First-principles data

HfCo₄Si₂ in No. 136; r²SCAN; bulk modulus B_0: 187 GPa
SrF₂ (strontium fluoride) in No. 62; r²SCAN; bulk modulus B_0: 74 GPa [observed: bulk modulus 74 GPa (powder, diamond-anvil X-ray diffraction)]
LiAsTeO6 in P312; r²SCAN; bulk modulus B_0: 82 GPa
TaIr₄Ge in No. 21; r²SCAN; bulk modulus B_0: 292 GPa